Calculated properties

Calculations on CsVTeO$_{6}$ (C2) with HSE06 (remark: without LO-TO splitting) yield a top zone-centre optical mode of 1017 1/cm.
Calculations on sodium thiocyanate (R3m) with HSE06 (remark: without LO-TO splitting) yield a top zone-centre optical mode of 2137 1/cm.
With r²SCAN, we obtain for roquesite (copper indium sulfide) (remark: without LO-TO splitting) a top zone-centre optical mode of 320 1/cm. Measurements on CuInS2 (I-42d) find a highest zone-centre phonon of 328 cm⁻¹ (infrared spectroscopy).
Calculations on hafnium molybdate (P$\bar{3}$m1) with r²SCAN (remark: without LO-TO splitting) yield a top zone-centre optical mode of 1024 1/cm.
With r²SCAN, we obtain for NaLiWO4 (Cmcm) (remark: without LO-TO splitting) a top zone-centre optical mode of 962 1/cm.
Calculations on lanthanum metaphosphate (C222$_{1}$) with r²SCAN (remark: without LO-TO splitting) yield a top zone-centre optical mode of 1267 1/cm.
Calculations on calcium pyrophosphate (C2/m) with HSE06 (remark: without LO-TO splitting) yield a top zone-centre optical mode of 1120 1/cm.
Calculations on hexagonal Na3Sb (P63/mmc) with r²SCAN (remark: without LO-TO splitting) yield a top zone-centre optical mode of 203 1/cm.
With r2SCAN+rVV10, we obtain for LiPF6 (R-3) (remark: without LO-TO splitting) a top zone-centre optical mode of 814 1/cm.
With r²SCAN, we obtain for Li$_{3}$Sc(BO$_{3}$)$_{2}$ (P$\bar{3}$) (remark: without LO-TO splitting) a top zone-centre optical mode of 1236 1/cm.
Calculations on CsHfOF$_{3}$ (Pmmm) with r2SCAN+rVV10 (remark: without LO-TO splitting) yield a top zone-centre optical mode of 550 1/cm.
Calculations on CsAuSe$_{2}$ (P4/mbm) with r2SCAN+rVV10 (remark: without LO-TO splitting) yield a top zone-centre optical mode of 227 1/cm.
Calculations on bismuth magnesium titanate (P2$_{1}$/c) with r²SCAN (remark: without LO-TO splitting) yield a top zone-centre optical mode of 663 1/cm.
With r2SCAN+rVV10, we obtain for actinium oxide (P$\bar{3}$m1) (remark: without LO-TO splitting) a top zone-centre optical mode of 424 1/cm.
With r²SCAN, we obtain for stishovite (silica) (P4$_{2}$/mnm) (remark: without LO-TO splitting) a top zone-centre optical mode of 957 1/cm. In the lab, SiO2 (P42/mnm) shows a highest zone-centre phonon of 966.2 cm⁻¹ (Raman).
With r2SCAN+rVV10, we obtain for YBr$_{4}$O(ClO$_{2}$) (Pc) (remark: without LO-TO splitting) a top zone-centre optical mode of 817 1/cm.